First-principles data

formula, space group, case, measured, functional, remark, result
tetragonal Mo3 Ti4, I4/mmm, on the lattice of V4Mo3, -, WC, -, N(E) within ~0.2 eV of EF 1.360 states/eV per atom
orthorhombic C₄H₆N₂S₂Pb, Pmmn, -, -, HISS, -, theoretical bandgap energy 4.54 eV
Lu2NO, Fd-3m, -, -, SevenNet-l3i5 (machine-learned potential), -, G_VRH 95.30 GPa; Hill-averaged Young's modulus 243.6 GPa; highest Gamma-point phonon wavenumber of the calculated cell 442.4 cm-1; energy relative to the ordered R3̄m structure 0.208 meV/atom; Poisson's ratio from the Hill-averaged bulk and shear moduli 0.278; polycrystalline longitudinal sound velocity 5.045 km/s
Mg4NiRhRu2Sb4, I222, -, -, PET-OMat-S (machine-learned potential), -, lowest zone-center optical phonon frequency (negative if imaginary) 67.73 cm-1
hexagonal Nb1 Ru1 Si1, P6̄2m, -, -, HSE, -, N(E) within ~0.2 eV of EF 0.476 states/eV per atom
monoclinic Co1 K1 Se2, C2/c, -, -, vdW-DF-C09, not the ground state, theoretical bandgap energy 0.00 eV
tetragonal Bi1 Cu1 S2, I4̄2d, -, Bi1 Cu1 S2 (Pnma): volume = 21.85 Å³/atom (diffraction), BEEF-vdW, -, cell volume per atom 25.4 Å³ per atom
tetragonal Al4 Co1 Ir2 Ni1, P4/mmm, -, -, r²SCAN, -, N(E) within ~0.2 eV of EF 0.376 states/eV per atom